First-principles data

Crystal & Space group & Case & Theory & Remark & Calculated VBM–CBM gap [eV] & observed \\
\hline
B$_{0.927}$Ga$_{0.073}$As & F$\bar{4}$3m & randomly mixed alloy & hybrid DFT (HSE06) & - & 1.8 & - \\
La2MoO6 & I41/acd & - & DFT (r2SCAN) & - & 3.0 & optical gap 3.65 eV (at an unstated temperature, by reflection spectroscopy, on a powder) \\
Mg$_{0.492}$Ca$_{0.508}$S & Fm$\bar{3}$m & randomly mixed alloy & hybrid DFT (HSE06) & - & 3.8 & - \\
(In$_{0.75}$Gd$_{0.25}$)$_2$O$_3$ & Ia$\bar{3}$ & randomly mixed alloy & hybrid DFT (HSE06) & - & 3.1 & - \\
Al$_{3.778}$Bi$_{0.222}$C$_3$ & R$\bar{3}$m & randomly mixed alloy & hybrid DFT (HSE06) & The cell didn't keep the structure that is given, since its atoms moved up to 1.0 Å from their sites, so its values are those of a distorted form & 1.4 & - \\
Ni$_{0.917}$Cu$_{0.083}$Nb$_2$O$_6$ & Pbcn & randomly mixed alloy & hybrid DFT (HSE06) & - & 3.5 & - \\
spinel V$_2$LiO$_4$ & - & - & DFT (r2SCAN) & - & 0.0 & - \\
InAt$_2$ & Pnna & - & r2SCAN+rVV10 & - & 1.3 & - \\
Mn2Cl3F & C2/m & - & r2SCAN+U+rVV10 & - & 4.1 & - \\
Ca(Cr$_{0.75}$Al$_{0.25}$)$_2$O$_4$ & Pnma & randomly mixed alloy & hybrid DFT (HSE06) & - & 4.7 & - \\
VMo$_{0.5}$P$_{0.5}$O$_5$ & P4/n & randomly mixed alloy & hybrid DFT (HSE06) & - & 1.8 & - \\
GdAl$_{0.5}$Ga$_{0.5}$O$_3$ & Pnma & randomly mixed alloy & hybrid DFT (HSE06) & - & 6.6 & - \\
Cd0.5Mn0.5Se & F-43m & random alloy & hybrid DFT (HSE06) & - & 2.2 & - \\
Rh$_2$YB$_2$C & I4/mmm & - & DFT (r2SCAN) & - & 0.0 & - \\
WCu$_2$Te$_4$ & P$\bar{4}$2m & - & r2SCAN+rVV10 & - & 0.5 & - \\
beta-iron tetraphosphide & - & - & DFT (r2SCAN) & - & 1.1 & FeP4 (monoclinic, P21/c): band gap 0.32 eV (300 K, thermal gap, twice the resistivity activation energy, resistivity vs temperature) \\
Zr$_{0.875}$Ce$_{0.125}$O$_2$ & P2$_1$/c & randomly mixed alloy & hybrid DFT (HSE06) & - & 3.8 & - \\
AgAlSSe & I-42d & random alloy & hybrid DFT (HSE06) & - & 2.6 & - \\
KAl$_2$(PO$_4$)$_2$(OH)·4H$_2$O & Pba2 & - & r2SCAN+rVV10 & - & 5.6 & - \\
In0.754Ga0.246P & F-43m & random alloy & hybrid DFT (HSE06) & - & 1.7 & - \\
LaTi$_{0.75}$Co$_{0.25}$O$_3$ & Pnma & randomly mixed alloy & hybrid DFT (HSE06) & - & 1.4 & - \\
MoMnTeO$_6$ & P2$_1$2$_1$2 & - & r2SCAN+U+rVV10 & - & 2.4 & - \\
pyroxene-type GaBiO$_3$ & - & - & DFT (r2SCAN) & - & 2.4 & - \\
Mo15S19 & P63/m & - & DFT (r2SCAN) & - & 0.0 & - \\
Zn$_{0.375}$Cu$_{0.625}$WO$_4$ & P2/c & randomly mixed alloy & hybrid DFT (HSE06) & The cell didn't keep the structure that is given, since it was strained by 5%, so its values are those of a distorted form & 3.3 & - \\
Ce$_2$LiBr$_6$ & C2/m & - & r2SCAN+rVV10 & - & 0.1 & - \\
Y$_2$Mo$_{1.5}$Ti$_{0.5}$O$_7$ & Fd$\bar{3}$m & randomly mixed alloy & hybrid DFT (HSE06) & The cell didn't keep the structure that is given, since the atoms of one kind of site moved 0.10 Å together, so its values are those of a distorted form & 1.2 & - \\
CaMo$_{0.5}$Fe$_{0.5}$O$_3$ & Pnma & randomly mixed alloy & hybrid DFT (HSE06) & - & 1.0 & - \\
Gd1.75Y0.25Ti2O7 & Fd-3m & random alloy & hybrid DFT (HSE06) & - & 4.4 & - \\
ScV$_{0.25}$P$_{0.75}$O$_4$ & I4$_1$/amd & randomly mixed alloy & hybrid DFT (HSE06) & - & 4.8 & - \\
GdTi$_{0.625}$Ga$_{0.375}$O$_3$ & Pnma & randomly mixed alloy & hybrid DFT (HSE06) & - & 2.3 & - \\
Sn$_{0.636}$Si$_{0.364}$Se$_2$ & P$\bar{3}$m1 & randomly mixed alloy & hybrid DFT (HSE06) & - & 1.1 & - \\